First-principles data

Q: What does GGA-PBEsol give for CuO in P4_2/mmc, no. 131?
A: The V/N is 11 Å^3/atom.
When CuO (C2/c) is measured, the volume is 10.13 Å³/atom (diffraction).

Q: What does PET-OMAD-S (machine-learned potential) give for M'-O4TaY in P2/c, no. 13?
A: The V/N is 12 Å^3/atom.
Experimentally, it has a volume of 12.21 Å³/atom (diffraction).

Task: estimate the GGA-PBE result for GaSbSrZr in Amm2, no. 38.
Answer: V/N 28 Å^3/atom

Task: estimate the MACE-MPA-0+D3(BJ) (machine-learned potential) result for ordered Cd0.5Zn0.5Te0.5Se0.5 in Pmm2, no. 25.
Answer: V/N 29 Å^3/atom

Task: estimate the GGA-PBEsol result for GeN2Zn in R-3m, no. 166.
Answer: V/N 10 Å^3/atom
Measurements on GeN2Zn (Pna21) find a volume of 11.40 Å³/atom (diffraction).

Q: What does LDA give for Br6PbSn in R3, no. 146?
A: The V/N is 31 Å^3/atom.

Task: estimate the MACE-MPA-0 (machine-learned potential) result for Al2B3GaN3P3 in P31m, no. 157.
Answer: V/N 12 Å^3/atom

Q: What does PET-OMat-S (machine-learned potential) give for CuNiS8Zn2 in P-1, no. 2?
A: The V/N is 17 Å^3/atom.

Q: What does MACE-MPA-0 (machine-learned potential) give for AgAsFe in P4/nmm, no. 129?
A: The V/N is 15 Å^3/atom.

Task: estimate the GGA-PBEsol result for AuI3Rb in C2/m, no. 12.
Answer: V/N 39 Å^3/atom
Experimentally, it has a volume of 40.85 Å³/atom (295 K, diffraction).

Q: What does GGA-PBE give for AlCuHfO6Ti in R3, no. 146?
A: The V/N is 11 Å^3/atom.

Task: estimate the GGA-PBEsol result for Cd3ZnSe4 in Pmm2.
Answer: V/N 27 Å^3/atom

Task: estimate the GGA-PBE result for GaPO4 in I-4.
Answer: V/N 15 Å^3/atom
As measured, GaPO4 (P3121) has a volume of 12.74 Å³/atom (293 K, diffraction).

Q: What does GGA-PBE give for MoN in I4/mmm, no. 139?
A: The V/N is 12 Å^3/atom.
Measurements on MoN (P63mc) find a volume of 10.01 Å³/atom (diffraction).

Q: What does GGA-PBE give for Pt2Si3 in P6_3/mmc, no. 194?
A: The V/N is 16 Å^3/atom.

Task: estimate the MACE-MPA-0 (machine-learned potential) result for K2NiF4-type Ba2O4Pb.
Answer: V/N 18 Å^3/atom
Experimentally, it has a volume of 17.53 Å³/atom (diffraction).